Computed values

lanthanum yttrium oxide (P21/m, #11), (010) slab, 7.5 Å thin film | vdW-DF-C09 | calculated min. direct gap: 3.455 eV
WMoS2Se2 (Cm) | TPSS | calculated min. direct gap: 1.397 eV; vs observed: WMoS2Se2 (alloy, P63/mmc): optical gap 1.74 eV (nanostructure, UV-Vis absorbance)
3C-gallium phosphide, (110) slab, 9.6 Å thin film | DFT-LDA | calculated min. direct gap: 1.594 eV; vs observed: bulk GaP (F-43m): smallest direct gap 2.77 eV (E0 transition)
Cd5MgS5Se (P31m, #157), (10-10) slab, 12.4 Å thin film | r²SCAN+D3(BJ)-ATM | calculated min. direct gap: 2.265 eV
boron nitride (Fmm2, #42), atomically thin sheet, 2-layer | HSE06@PBE | calculated min. direct gap: 5.754 eV; vs observed: BN (hexagonal layered, P63/mmc): smallest direct gap 6.36 eV (film, 300 K, photocurrent excitation spectroscopy)
Zn5S4Te (I-4m2, #119), (100) slab, 7.8 Å thin film | optB86b-vdW | calculated min. direct gap: 1.376 eV
hafnium titanate (I-4m2, #119) | HSE03 | calculated min. direct gap: 3.645 eV
Zn2SeTe (R3m, #160), (11-20) slab, 4.1 Å thin film | PBE+D3 | calculated min. direct gap: 2.910 eV; vs observed: bulk ZnSe0.5Te0.5 (alloy, F-43m): band gap 2.12 eV